Simulation summary

Cd2Zn3S3Se2 [Imm2, #44], (010) plane strained biaxially by +3%
functional: PBEsol
strain energy E_s: 14.08 meV per atom
⟨σ_∥⟩ (tension positive): 3.289 GPa

AlB2-type MnB2 [P6/mmm], +1.5% uniaxial strain along [1-100], other dimensions held
functional: EV93
D(E) averaged from about 0.4 eV below to about 0.4 eV above E_F: 0.211 states/eV per atom
largest atomic spin magnetic moment: 2.689 μ_B
experiment: unstrained MnB2 (P6/mmm): ordered moment 2.6 μB (for Mn, by neutron diffraction)

AlAgCu4 [F-43m, #216]
functional: r²SCAN
mass density: 8.154 g cm⁻³
avg. NN distance r_NN: 2.546 Å
lattice parameter a: 6.818 Å
mean distance between the aluminum site and the 16 closest atoms: 2.857 Å

TaTi3C4 [Pm-3m, #221]
functional: PBEsol
bulk modulus B_0: 290 GPa

AgAuCaGeTe4 [I-4, #82]
functional: HSE06
remark: doubtful: it includes the strain energy of another functional's geometry
ΔE_f: -0.45 eV atom⁻¹

PNO [P32, #145]
functional: AM05
mean clamped-ion dielectric constant: 3.434
isotropically averaged refractive index n(λ → ∞): 1.853
birefringence n_∥ − n_⊥ relative to the optic axis: 0.034

Ti3Fe3Ir3In2Ga [Imm2, #44]
functional: HSE06
ΔE_mix vs. F-43m TiFeIrGa and F-43m TiFeIrIn: 8.456 meV per atom

Cu2TiF6 [P-31m, #162]
functional: HSE06
theoretical minimum direct band gap: 2.628 eV

Mg4Mn4Si3Ge [I4mm, #107], [110] axis strained uniaxially by +0.5%
functional: PET-OMat-S (machine-learned potential)
remark: not the ground state
volume per atom: 15.7 Å^3/atom

Nb3W2Mo2 [R-3m, #166]
functional: PET-OMAD-S (machine-learned potential)
Voigt–Reuss–Hill shear modulus: 72.94 GPa
E_VRH: 197.1 GPa
c11: 313.8 GPa
c12: 170.4 GPa
c13: 179.6 GPa
c33: 301.8 GPa

SnSiC [P-3m1, #164], [1-100] axis strained uniaxially by +1.5%
functional: SevenNet-0 (machine-learned potential)
softest optical mode frequency at q = 0 (negative if unstable): 55.29 1/cm

hafnium zirconate (HfZrO4) [P2/c, #13]
functional: r²SCAN
remark: without LO-TO splitting
highest optical phonon frequency at Γ: 798 1/cm

AgRhSnS4 [Imma, #74]
functional: PBE0-1/3
theoretical minimum direct band gap: 3.167 eV

SnMoTe4 [Cm, #8]
functional: rVV10
softest optical mode frequency at q = 0 (negative if unstable): 45.89 1/cm

V2Cu2C [R-3m]
functional: r2SCAN+D3(BJ)-ATM
volume per atom: 11.4 Å^3/atom

Ba2LaVO6 [Fm-3m]
functional: PBEsol
volume per atom: 14.9 Å^3/atom